Computed values

HSE06@PBE run on La2SSe2 (P-6m2, No. 187), (10-10) biaxial strain, ε = -2.4% finished: theoretical min. direct gap = 2.405 eV
GGA-PBE run on Pd2PtNi5 intermetallic (Cmmm, No. 65), in the unit cell of Fe2PtNi5 finished: density of states N(E) averaged over approximately E_F ± 0.2 eV = 1.458 states/eV per atom, spin polarization P close to the Fermi level = -67.62 %, maximum atom-resolved spin moment = 0.696 μB
PET-OMat-S (machine-learned potential) run on BAlAsSb (R3m) finished: elastic stiffness constant C44 = 43.35 GPa
HSE run on magnesium silver phosphide (MgAgP) (Pnma, No. 62), +3% (001) biaxial strain, out-of-plane dimension fixed (remark: doubtful: the step to a band edge, which was taken from another method's bands, may not hold here) finished: theoretical band gap = 0.00 eV
rigid-ion Morse (force field) run on ordered Sn0.5Si0.5O2 (C2/c, No. 15) finished: lowest Γ-point phonon frequency excluding acoustic modes (imaginary reported as negative) = -36.17 1/cm
LDA run on HfSi2N4 (Pm, No. 6) finished: lattice parameter along the a axis = 7.688 angstrom, length of lattice vector b = 3.044 angstrom, c = 7.766 angstrom, ρ = 5.825 g/cm^3, mean NN distance = 1.779 angstrom, β angle of the conventional unit cell = 114.2 °
BLYP run on ordered Sc0.4In0.4Ga0.2N (R3m, No. 160), +1.5% (0001) biaxial strain, out-of-plane dimension fixed finished: effective mass of electrons = 0.15 m_e
SevenNet-l3i5 (machine-learned potential) run on In2SbF (P4/nmm, No. 129) finished: cell volume per atom = 26.3 A^3/atom
GGA-PBEsol run on WO3 (Pm-3m), +3% biaxial strain in the (001) plane finished: E_strain = 46.90 meV atom⁻¹, average in-plane stress (σ_xx + σ_yy)/2 (tensile > 0) = 17.19 GPa
MACE-MPA-0+D3(BJ) (machine-learned potential) run on ordered In0.5Ga0.5S0.25Se0.75 (P3m1, No. 156), (0001) biaxial strain, ε = -1% finished: cell volume per atom = 26.3 A^3/atom
GGA-PBE run on zirconium tantalum fluoride (ZrTaF6) (Fm-3m, No. 225), in the unit cell of ZrVF6 finished: density of states N(E) averaged over approximately E_F ± 0.2 eV = 0.787 states/eV per atom, elastic stiffness constant C11 = 319.1 GPa, elastic stiffness constant C12 = 29.08 GPa, elastic stiffness constant C44 = -14.18 GPa
MACE-MPA-0 (machine-learned potential) run on MgCd4O5 (I-4) (remark: without LO-TO splitting) finished: maximum zone-center phonon frequency (no LO-TO splitting) = 476 1/cm
GFN1-xTB (tight binding) run on zinc-blende Sn0.5Ge0.5 finished: theoretical Vickers hardness (H_v, empirical model) = 3.369 GPa, longitudinal sound velocity v_l (polycrystalline) = 4.106 km/s, polycrystalline transverse sound velocity = 1.993 km/s, Debye temperature Θ_D from the average sound velocity = 218.8 K
SevenNet-0 (machine-learned potential) run on AlTaO4 (aluminum tantalate) (C2/m, No. 12), (001) biaxial strain, ε = -1% finished: cell volume per atom = 11.9 A^3/atom; vs measured: unstrained AlTaO4 (C2/m): volume = 11.73 Å³/atom (diffraction)
GGA-PBE run on MnZnS2 (Cm) finished: lattice parameter along the a axis = 6.626 angstrom, length of lattice vector b = 3.880 angstrom, c = 6.772 angstrom, ρ = 3.720 g/cm^3, mean NN distance = 2.349 angstrom, β angle of the conventional unit cell = 109.0 °
GGA-PBE run on TiAl2 (Cmmm), +0.75% biaxial strain in the (001) plane finished: cell volume per atom = 16.2 A^3/atom; vs measured: unstrained TiAl2 (Cmmm): volume = 16.09 Å³/atom (diffraction)